Calculated properties

Calculations on Ti2Rh2Co2ZnAl (space group P-4m2) with PBEsol (remark: without LO-TO splitting) yield a highest optical phonon frequency at Γ of 361 cm-1.

Calculations on trigonal Li7Pt2 (space group P-31m) with PBEsol (remark: without LO-TO splitting) yield a highest optical phonon frequency at Γ of 441 cm-1.

Calculations on rhombohedral ordered Hg0.5Mg0.5Se (space group R3m) (on the lattice of HgMgS2) with vdW-DF (remark: without LO-TO splitting) yield a highest optical phonon frequency at Γ of 334 cm-1.

Calculations on rhombohedral Ag2Se3 (space group R-3m) with rVV10 (remark: without LO-TO splitting) yield a highest optical phonon frequency at Γ of 149 cm-1.

Calculations on tetragonal ZrScTi2Ni8Zn4 (space group I4/mmm) with PET-OMat-S (machine-learned potential) (remark: without LO-TO splitting) yield a highest optical phonon frequency at Γ of 257 cm-1.

With CHGNet 0.3.0 (machine-learned potential), we obtain for hexagonal ZnS (remark: without LO-TO splitting) a highest optical phonon frequency at Γ of 250 cm-1. Measurements on ZnS (F-43m) find a highest zone-centre phonon of 277 cm⁻¹ (Raman scattering at room temperature).

With r2SCAN+D3(BJ), we obtain for monoclinic CBr2OS (space group P2_1/c) (remark: without LO-TO splitting) a highest optical phonon frequency at Γ of 1831 cm-1.

Calculations on tetragonal ScTiRuIn (space group P4mm) with PET-MAD-S 1.6 (machine-learned potential) (remark: without LO-TO splitting) yield a highest optical phonon frequency at Γ of 291 cm-1.

With PET-OMat-S (machine-learned potential), we obtain for monoclinic AgCd2SbSe4 (space group Cm) (remark: without LO-TO splitting) a highest optical phonon frequency at Γ of 197 cm-1.

With PET-OMat-S (machine-learned potential), we obtain for orthorhombic RhCu2Al4 (space group Cmmm) (remark: without LO-TO splitting) a highest optical phonon frequency at Γ of 367 cm-1.

Calculations on Nb2In (space group Cmcm) with r2SCAN (remark: without LO-TO splitting) yield a highest optical phonon frequency at Γ of 227 cm-1.

With PET-OMAD-S (machine-learned potential), we obtain for rhombohedral Ga2B2N3As (space group R3m) (remark: without LO-TO splitting) a highest optical phonon frequency at Γ of 1096 cm-1.

With SevenNet-l3i5 (machine-learned potential), we obtain for Ti3Ir2NiPb2Si (space group Amm2) (remark: without LO-TO splitting) a highest optical phonon frequency at Γ of 330 cm-1.

Calculations on orthorhombic Mn4Fe2GaSn (space group Pmmm) with PBEsol (remark: without LO-TO splitting) yield a highest optical phonon frequency at Γ of 304 cm-1.

Calculations on Pb8S5Se3 (space group C2/m) (C2/m order with 46% unlike pairs) with PET-OMat-S (machine-learned potential) (remark: without LO-TO splitting) yield a highest optical phonon frequency at Γ of 206 cm-1.

With PBEsol, we obtain for Zr5WZn2 (space group I4/mmm) (remark: without LO-TO splitting) a highest optical phonon frequency at Γ of 194 cm-1.

Calculations on cubic LiNbRhTl (space group F-43m) with BLYP (remark: without LO-TO splitting) yield a highest optical phonon frequency at Γ of 342 cm-1.

Calculations on ScPdNiGa (space group F-43m) with MACE-MPA-0 (machine-learned potential) (remark: without LO-TO splitting) yield a highest optical phonon frequency at Γ of 223 cm-1.

With HSE06, we obtain for W4PdGaS8 (space group F-43m) (remark: without LO-TO splitting) a highest optical phonon frequency at Γ of 603 cm-1.

Calculations on rhombohedral LiNdSe2 (space group R-3m) with r2SCAN (remark: without LO-TO splitting) yield a highest optical phonon frequency at Γ of 238 cm-1.

With rVV10, we obtain for triclinic C7H10O5 (space group P1) (remark: without LO-TO splitting) a highest optical phonon frequency at Γ of 3118 cm-1.

Calculations on cubic WPt7 (space group Fm-3m) with HSE06 (remark: without LO-TO splitting) yield a highest optical phonon frequency at Γ of 198 cm-1.

With PET-MAD-S 1.6 (machine-learned potential), we obtain for rhombohedral ordered Sn0.5Ge1.5C5 (space group R3m) (remark: without LO-TO splitting) a highest optical phonon frequency at Γ of 1260 cm-1.

With PET-OMat-S (machine-learned potential), we obtain for cubic NbMn3Te4 (space group P-43m) (remark: without LO-TO splitting) a highest optical phonon frequency at Γ of 220 cm-1.